With DFT (LDA), we obtain for chalcopyrite CuGaS$_2$ (space group I$\bar{4}$2d, #122) a volume of 18.1 Å3/atom. In experiments on CuGaS2 (I-42d), the volume is 18.75 Å³/atom (diffraction).
With DFT-r2SCAN, we obtain for rhombohedral Be3 Se3 Te4 Zn4 (space group R3m, #160) a volume of 23.5 Å3/atom.
With SCAN, we obtain for rhombohedral Al2 In1 La1 O6 (space group R32, #155) a volume of 10.4 Å3/atom.
With DFT-r2SCAN, we obtain for trigonal O4 Si1 Sn1 (space group P312, #149) a volume of 19.4 Å3/atom.
Calculations on NiPd3Au3Al (space group C2/c) with EAM (force field) (remark: doubtful: it relaxed to a cell whose proportions differ from the given one's by over 8%) yield a volume of 15.4 Å3/atom.
With DFT-r2SCAN, we obtain for orthorhombic Pd3 Rh1 (space group Pmmm, #47) (remark: doubtful) a volume of 14.8 Å3/atom.
Calculations on tetragonal Ga1 In4 N5 (space group I4/m, #87) with MACE-MPA-0 (machine-learned potential) yield a volume of 12.3 Å3/atom.
Calculations on hexagonal Co1 Pd5 (space group P$\bar{6}$m2, #187) with r2SCAN+rVV10 yield a volume of 14.3 Å3/atom.
Calculations on rhombohedral Al1 As4 In6 P3 (space group R3m, #160) (at 2 GPa) with SevenNet-l3i5 (machine-learned potential) yield a volume of 21.3 Å3/atom.
Calculations on monoclinic Au1 Cs2 Cu1 Te2 (space group C2/m, #12) with DFT-r2SCAN yield a volume of 43.8 Å3/atom.
Calculations on cubic Mn3 Si1 (space group Pm$\bar{3}$n, #223) with DFT-PBEsol yield a volume of 10.6 Å3/atom. Experimentally, Mn3 Si1 (Fm-3m) has a volume of 11.67 Å³/atom (diffraction).
Calculations on monoclinic Al1 Ge2 Ir3 Mo2 W1 (space group Pm, #6) with DFT-PBEsol yield a volume of 14.8 Å3/atom.
With DFT-r2SCAN, we obtain for ZrTi3N4 (space group Pm-3m) a volume of 10.3 Å3/atom.
With PET-MAD-S 1.6+D3(BJ) (machine-learned potential), we obtain for alpha-CF4 (space group C2/c) a volume of 11.8 Å3/atom. In the lab, it shows a volume of 13.32 Å³/atom (diffraction).
With TPSS, we obtain for Hf2TiRu (space group P4/mmm) (-1.5% biaxial strain in the (001) plane) a volume of 17.8 Å3/atom.
Calculations on trigonal Cr1 Li1 O4 Rb1 (space group P31c, #159) with vdW-DF-cx yield a volume of 16.6 Å3/atom. Experiment gives Cr1 Li1 O4 Rb1 (P63) a volume of 16.92 Å³/atom (diffraction).
With HSE06+D3, we obtain for triclinic C$_8$H$_{20}$Cu$_2$I$_2$N$_4$S$_4$ (space group P$\bar{1}$, #2) (-0.75% (010) biaxial strain) a volume of 12.3 Å3/atom. As measured, unstrained C8H20Cu2I2N4S4 (P-1) has a volume of 12.75 Å³/atom (296 K, diffraction).
With DFT-PBEsol, we obtain for 4H-Ge (space group P6$_3$/mmc, #194) (+1% strain applied along the [0001] axis) a volume of 23.0 Å3/atom. As measured, unstrained Ge (Fd-3m) has a volume of 22.64 Å³/atom (298 K, diffraction).
With DFT-PBEsol, we obtain for Mn2PdNi6 (space group C2/m) a volume of 11.3 Å3/atom.
Calculations on monoclinic Ag4 Au5 Mn1 (space group P2/m, #10) with DFT-HSE06 (remark: not the ground state) yield a volume of 17.5 Å3/atom.
Calculations on orthorhombic Br3 I3 K2 S1 (space group Fmm2, #42) (+1.6% (001) biaxial strain) with DFT-r2SCAN yield a volume of 35.7 Å3/atom.
With DFT-HSE06, we obtain for rhombohedral Al1 Cr3 Mn2 S8 (space group R$\bar{3}$m, #166) a volume of 18.6 Å3/atom.
With SevenNet-l3i5 (machine-learned potential), we obtain for rhombohedral La2 Mg1 Mo1 O6 (space group R$\bar{3}$, #148) a volume of 13.0 Å3/atom.
With AM05, we obtain for tetragonal Li8 Zn1 (space group I4/mmm, #139) a volume of 17.9 Å3/atom.